DFT results

compound; space group; case; theory; remark; result; experiment
ZrVO4; C2/m; -; PBEsol+SOC; -; "maximum site-projected spin moment 0.954 μB; largest magnitude of the atomic orbital moment μL 0.021 μB"; -
Sr2HFCl2; P-4m2; neutral Sr vacancy, 24-atom cell; mBJ; doubtful: differences from other cells or methods may come from unequal k-meshes, smearings or other settings; maximum site-projected spin moment 0.458 μB; -
AlFe5Mn2; I4/mmm; (100) surface, 9.7 Å film; HSE06; -; maximum site-projected spin moment 3.724 μB; -
Ruddlesden-Popper Al2Gd2SrO7; -; -; TM; -; maximum site-projected spin moment 6.755 μB; -
Mo2FeCsO8; P-3; -; TASK; not the ground state; maximum site-projected spin moment 4.280 μB; -
wolframite-type nickel(II) molybdate; -; -; PBEsol+U; not the ground state; maximum site-projected spin moment 1.797 μB; NiMoO4 (C2/m): ordered moment = 1.62 μB (for Ni, 1.5 K, neutron powder diffraction)
K3CrO8; I-42m; -; v2-sregTM; -; maximum site-projected spin moment 1.131 μB; -
HoSI; Pmmn; ultrathin sheet, 1 layer; r²SCAN+D3(BJ); -; maximum site-projected spin moment 3.962 μB; -
Ru2PuSi2; I4/mmm; (100) surface, 6.1 Å film; LDA; doubtful: the result may have an error that comes from the set-up or the analysis; maximum site-projected spin moment 4.981 μB; -
MoGeO4; I41md; -; HSE12s; doubtful: differences from other cells or methods may come from unequal k-meshes, smearings or other settings; maximum site-projected spin moment 1.298 μB; -
Sr3VN3; Cmcm; neutral N interstitial, 28-atom cell; PBEsol; doubtful: differences from other cells or methods may come from unequal k-meshes, smearings or other settings; maximum site-projected spin moment 0.303 μB; -
BiScBa2O6; R-3; neutral barium vacancy, 30-atom cell; r²SCAN; -; maximum site-projected spin moment 0.247 μB; -